First-principles data

formula, symmetry, method, volume [Å³ per atom], measured
monoclinic NaNdP4O12, "P21/c, no. 14", r²SCAN, 13, volume = 12.98 Å³/atom (diffraction)
LiInNpBr6, P-31c, r2SCAN+U, 35, -
monoclinic NaGe2O2(AsO4), "C2/c, no. 15", r²SCAN, 13, -
La6N5F, C2/m, r²SCAN, 18, -
V4InGaN2, P-6m2, r²SCAN, 13, -
HfRhP, P21/m, r²SCAN, 15, -
orthorhombic Nb14RhGa, "Cmmm, no. 65", r²SCAN, 18, -
rhombohedral Ca4AuBi2, "R-3m, no. 166", r2SCAN+rVV10, 30, -